Q: What does PBE give for monoclinic nickel tungsten oxide?
A: The highest Γ-point phonon frequency including LO-TO splitting is 817 cm^-1.

Q: What does optB88-vdW give for osmium ditelluride (Pa-3)?
A: The lattice constant a is 6.496 Å.
When it is measured, a = 6.38 Å (C2 (pyrite type), diffraction).

Task: estimate the revPBE result for KTaO3 (Pm-3m).
Answer: lattice constant a 4.047 Å
Experimentally, it has a = 3.989 Å (perovskite, cubic or pseudocubic cell).

Task: estimate the B3LYP result for quartz-type gallium(III) arsenate.
Answer: lattice constant a 5.153 Å and c lattice constant 11.594 Å
Experiment gives it a = 4.997, c = 11.386 Å (experimental value quoted from Cambon et al.).

Q: What does B3LYP give for FeSi-type cobalt monosilicide?
A: The isotropic shear modulus is 109 GPa, the Young's modulus (isotropic average) is 275 GPa, the Poisson's ratio of a randomly oriented polycrystal is 0.268, the elastic constant C11 is 321 GPa, the elastic constant C12 is 136 GPa and the elastic constant C13 is 136 GPa.
In experiments on it, the C11 is 345.3 GPa (single crystal, 300 K) and the C12 is 131.3 GPa (single crystal, 300 K).

Q: What does vdW-DF-cx give for Na3Sn2ClF6 (R-3c)?
A: The lattice constant a is 5.773 Å and the c lattice constant is 43.164 Å.
When it is measured, a = 5.741, c = 43.503 Å (296 K, X-ray diffraction).

Task: estimate the BEEF-vdW result for ottemannite ditin trisulfide.
Answer: atomic volume 26 A^3/atom
Measurements on Sn2S3 (Pnma) find a volume of 23.28 Å³/atom (diffraction).

Q: What does SCAN give for CsCl-type ZrRu?
A: The atomic volume is 17 A^3/atom.
In the lab, it shows a volume of 17.16 Å³/atom (diffraction).

Task: estimate the B3LYP result for BeBr2 (Ibam) (remark: it relaxed far from the starting structure).
Answer: computed VBM–CBM gap 6.9 eV

Task: estimate the PBE+D3 result for Ba6BiB3S12 (P2_1/c).
Answer: computed VBM–CBM gap 2.5 eV

Task: estimate the PBE+D3 result for Ga4SnSe7 (Pc) (remark: D3 may have made this false).
Answer: lattice constant a 7.605 Å, lattice constant b 6.666 Å, c lattice constant 13.040 Å and angle β between lattice vectors a and c 106.72 degrees
In the lab, Ga4SnSe7 (Pc) shows a = 7.577, b = 6.666, c = 13.023 Å (293 K, X-ray diffraction, on the paper's own axes).

Q: What does PET-OMat, Reuss's bound at 300 K, on a structure that the potential relaxed and DFT didn't give for B1 lanthanum monosulphide?
A: The bulk elastic modulus is 76 GPa.
As measured, it has a bulk modulus of 89 GPa.